When Na2Mg(CO3)2 (R-3) is measured, the volume is 10.54 Å³/atom (diffraction). We ran PBE0 on Na2Mg(CO3)2 (space group R-3) and found that its volume per atom is 10.5 Å³ per atom. When Heusler LuNi2Sn (space group Fm-3m) is calculated with DFT-PBE, the enthalpy of formation is -0.48 eV per atom. When CuFeO(OH)2F (space group Cc) is calculated with DFT-r2SCAN, the maximum atomic magnetic moment μ_max is 3.74 μB, the μ_0M_s is 0.00 T and the E(lowest non-FM order) − E(FM) is -73 meV per magnetic atom. When SrNi12B6 (space group R-3m) is calculated with DFT-r2SCAN, the crystallographic density D_x is 7.39 g/cm3, the cohesion energy is 5.34 eV per atom and the density of states at the Fermi energy is 0.47 per eV per atom. When BaPbI4 (space group R-3m) is calculated with DFT-HSE06, the calculated band gap is 3.27 eV. We ran DFT-PBE on Zr2CuCd (space group Fm-3m) and found that its net spin moment is 0.00 μB per atom. In the lab, Li3AlSiO5 (Pna21) shows a volume of 9.91 Å³/atom (296 K, diffraction). When Li3AlSiO5 (space group Pna21) is calculated with DFT-r2SCAN, the volume per atom is 9.9 Å³ per atom. When La5Bi3 (space group P6_3/mcm) is calculated with r2SCAN+rVV10, the volume per atom is 34.0 Å³ per atom. Experimentally, LiPd2Sn (Fm-3m) has a volume of 15.36 Å³/atom (diffraction). We ran DFT-r2SCAN on LiPd2Sn (space group Fm-3m) and found that its volume per atom is 15.6 Å³ per atom. When neodymium ferrite perovskite is calculated with r2SCAN+U, the maximum altermagnetic splitting ΔE_max is 0.07 eV, the mean altermagnetic band splitting is 0.010 eV and the energy of the lowest non-altermagnetic order relative to the lowest altermagnetic order is 32.1 meV per magnetic atom. We ran r2SCAN+rVV10 on NiCrS2 (space group R3m) and found that its volume per atom is 15.4 Å³ per atom. We ran r2SCAN+rVV10 on EuGa2Se4 (space group Cccm) and found that its enthalpy of formation is -1.20 eV per atom. When Mg3SbAs (space group Cmmm) is calculated with r2SCAN+rVV10, the net spin moment is 0.00 μB per atom. We ran DFT-PBE on Fe4CoIr3 (space group P4/mmm) and found that its crystallographic density D_x is 13.66 g/cm3, its formation energy ΔE_cp relative to the most competing phases is 75 meV atom⁻¹, its cohesion energy is 5.85 eV per atom and its density of states at the Fermi energy is 0.61 per eV per atom. We ran DFT-r2SCAN on LiMn2Se2S (space group Cmc2_1) and found that its calculated band gap is 0.00 eV. When TiGeO4 (space group I4_1md) is calculated with DFT-r2SCAN, the net spin moment is 0.00 μB per atom. When KAlPCl7 (space group R3) is calculated with DFT-PBE, the enthalpy of formation is -1.35 eV per atom. When LaNiAl2H (space group Cmcm) (no spin) is calculated with DFT-r2SCAN, the crystallographic density D_x is 5.29 g/cm3, the cohesion energy is 4.18 eV per atom and the density of states at the Fermi energy is 0.25 per eV per atom. We ran vdW-DF-cx on CaI2 (space group P-3m1) and found that its volume per atom is 39.7 Å³ per atom. We ran DFT-r2SCAN on NaLiOs2O6 (space group P-62c) and found that its crystallographic density D_x is 6.84 g/cm3 and its cohesion energy is 5.03 eV per atom. We ran r2SCAN+U on V2Tc2O9 (space group Immm) and found that its crystallographic density D_x is 4.05 g/cm3 and its formation energy ΔE_cp relative to the most competing phases is 49 meV atom⁻¹. We ran DFT-r2SCAN on ScB2C (space group Cmmm) and found that its enthalpy of formation is -0.59 eV per atom. When ZrMn2Fe3P3 (space group Amm2) is calculated with DFT-r2SCAN, the crystallographic density D_x is 6.47 g/cm3, the formation energy ΔE_cp relative to the most competing phases is 74 meV atom⁻¹, the cohesion energy is 4.66 eV per atom and the density of states at the Fermi energy is 0.61 per eV per atom. When ordered VBr0.5Cl3.5 (space group Pm) is calculated with r2SCAN+U+rVV10, the enthalpy of formation is -1.17 eV per atom. We ran r2SCAN+U+rVV10 on V4O3F2 (space group P-3m1) and found that its calculated minimum direct band gap is 2.96 eV. When antiperovskite Ca3TlN is calculated with DFT-r2SCAN, the G-modulus is 37 GPa and the Young's modulus is 91 GPa. When NaRh2H6 (space group P-6m2) is calculated with DFT-r2SCAN, the H Bader charge is -0.22 e. We ran RPBE against the same mixture on Ta2CN2 (space group P-3m1) (compare: mixture) and found that its energy above the competing-phase mixture (RPBE) is 260 meV atom⁻¹. When KSbS3 (space group Pc) is calculated with DFT-HSE06, the calculated band gap is 1.94 eV. When KSbS2 (space group C2/c) is calculated with DFT-r2SCAN, the volume per atom is 29.9 Å³ per atom. We ran DFT-r2SCAN on TlMnIO6 (space group P312) and found that its maximum atomic magnetic moment μ_max is 2.48 μB, its μ_0M_s is 0.00 T and its E(lowest non-FM order) − E(FM) is -5 meV per magnetic atom. When hexagonal perovskite rubidium nickel trichloride is calculated with r2SCAN+U, the crystallographic density D_x is 3.31 g/cm3 and the formation energy ΔE_cp relative to the most competing phases is -33 meV atom⁻¹.